formula & symmetry & method & bulk modulus [GPa] & experiment \\
\hline
LaPdNiGe2 & P4/nmm & DFT (PBEsol) & 124 & - \\
BaCaP$_{2}$ & P-6m2, hexagonal & HSE06 hybrid DFT & 46 & - \\
Zr$_{4}$SeS$_{7}$ & R3m, rhombohedral & PET-OMAD-S (machine-learned potential) & 41 & - \\
zircon-type LaVO$_{4}$ & - & MACE-MPA-0 (machine-learned potential) & 107 & LaVO4 (I41/amd): bulk modulus 93 GPa (nanostructure, high-pressure XRD) \\
BaVAs$_{2}$O$_{8}$ & C2/m, monoclinic & CHGNet 0.3.0 (machine-learned potential) & 43 & - \\
TiNb$_{2}$SiGe$_{5}$ & C2, monoclinic & r2SCAN meta-GGA & 150 & - \\
CdHg$_{2}$Se$_{3}$ & Cmc2$_{1}$, orthorhombic & PET-OMAD-S+D3(BJ) (machine-learned potential) & 56 & - \\
CoCu2Pd6 & Immm & EAM (force field) & 180 & - \\